Computed values

[DFT (LDA)] cubic AlFe [Pm-3m], [110] axis strained uniaxially by +1%: mean density of states in a window of roughly ±0.2 eV centred on EF = 1.150 states/eV per atom, mean Fermi speed = 3.090 10⁵ m/s, electron spin polarization in an energy window around EF = -64.71 %, largest local magnetic moment (spin contribution) = 0.654 Bohr magnetons; vs measured: unstrained AlFe (Pm-3m): ordered moment 0 μB (for Fe)
[DFT (LDA)] hexagonal Ge2Ni3Ti [P6_3/mmc], [0001] axis strained uniaxially by -0.8%: mean density of states in a window of roughly ±0.4 eV centred on EF = 0.708 states/eV per atom
[mTASK] BiGeScTe4, two-dimensional crystal, +1% in-plane biaxial strain: CBM effective mass = 0.49 m₀
[SCAN+rVV10] AgAlHfSe4 [I-4]: calculated Eg (direct) = 2.388 eV
[DFT-PBEsol] MnGaGe [P4/nmm], +3.6% biaxial strain in the (001) plane: calculated band gap = 0.00 eV
[DFT-HSE06] rhombohedral CaCu2In [R-3m]: calculated band gap = 0.00 eV
[HSE06@PBE] monoclinic AlGa4In3P8 [Pm], +6.75% [100]/[010] shear strain: calculated Eg (direct) = 1.639 eV
[DFT-PBEsol] tetragonal Ag2Al8Ni3Rh3 [P4/mmm], keeping the Rh3Ni3Cu2Al8 lattice: bulk modulus = 215 GPa